DFT results

Compound; Space group; Case; Theory; Result; experimental value
BiTeI (bismuth telluroiodide); P3m1; gap: HSE06, wavelength: 589, thickness: 500; HSE06, changed by as much as spin-orbit coupling changes PBE's; calculated band gap with spin-orbit coupling 0.69 eV; band gap 0.36 eV (trigonal polar layered, optical spectroscopy)
Ba2AuN; P63/mmc; -; PBEsol, harmonic; "lowest optical phonon at Γ (negative if imaginary) by PBEsol 34 cm⁻¹; highest phonon at Γ without the LO shift by PBEsol 384 cm⁻¹; lowest phonon among the waves that double the cell (negative if imaginary) by PBEsol 11 cm⁻¹; most imaginary phonon (negative, or 0 if there is none) by PBEsol -11 cm⁻¹; top of the phonon spectrum by PBEsol 384 cm⁻¹"; -
F2 Li3 Mn1 O3 Sc1; P3m1; -; r2SCAN+U, by a search for non-collinear orders; net moment with spins free to turn 0.00 μB per formula unit; -
YCu2Be3; P6/mmm; -; r²SCAN; energy of formation -0.18 eV per atom; -